Simulation summary

formula	space group	case	method	remark	calculated band gap [eV]	expt.
GeSi4C5	#4	-	r2SCAN+rVV10	-	2.67	-
SrPtO3	#148	-	r2SCAN	-	1.76	-
GdSn22SbO48	#8	-	HSE06	-	2.78	-
Ba4TiBi4	#218	-	HSE06	-	1.36	-
CsAlTaSi2N5	#156	-	r2SCAN+rVV10	-	0.00	-
KY2AgTe4	#63	-	HSE06	-	1.42	-
Cu2HgTeI2	Cmc21	-	HSE06	-	2.01	-
LiIn2GaAs2Te2	P-4m2	-	HSE06	-	1.21	-
kesterite-type Cu2ZnSiTe4	-	-	r2SCAN+rVV10	-	0.73	Cu2ZnSiTe4 (stannite, I-42m): band gap 1.47 eV (300 K, direct)
Li2Sn3O7	#2	-	G0W0 with spin-orbit coupling	-	4.67	-
NaLa(O2)2	#7	-	HSE06	-	5.26	-
In18WN20	Pmn21	-	r2SCAN	-	0.39	-
Mg11PtW12O48	#3	-	r2SCANh	-	1.85	-
calcite-type GaBO3	R-3c	-	HSE06	-	6.24	-
MgRe2Al	#99	-	r2SCAN	-	0.00	-
CuCd26Se26At	F-43m	-	HSEsol	-	1.08	-
BaIrF6	R-3	-	HSE06	-	2.18	-
SeS (selenium monosulfide)	#148	-	G0W0 with spin-orbit coupling	-	2.98	-
Hf31WO64	#111	-	HSE06	-	3.25	-
CsPaS3	#221	-	DD-r2SCANH with spin-orbit coupling	-	1.97	-
CoSi4	#166	-	r2SCAN	-	0.00	-
PbSe	Cmcm	-	HSE06+D3	-	1.24	PbSe (phase not stated): band gap 0.26 eV (300 K, thermal band gap)
Te2SO7	Pmn21	start: r²SCAN	GW (G₀W₀@r2SCAN)	-	5.77	-
CdSiP2 (cadmium silicon diphosphide)	#92	-	HSE06	-	1.91	CdSiP2 (I-42d): band gap 2.2 eV
Ca3Cu12MgO16	Fm-3	-	HSE06	-	2.32	-
Tm2YSiO5N	Cc	-	HSE06	4f levels left out	5.59	-
PdSeS	#4	-	HSE06	-	1.35	PdSeS (PdS2 type): band gap 0.65 eV
Na2PdPtIn	#9	-	HSE06	-	0.00	-
Li4CaO3	R-3m	-	DD-r2SCANH	-	8.25	-
Rb6Al3H4F11	Pmmm	-	HSE06	-	5.02	-
KCu2PSe4	#198	-	r2SCAN+rVV10	-	0.88	-
NiTi7O16	#11	-	r2SCAN+U	-	1.35	-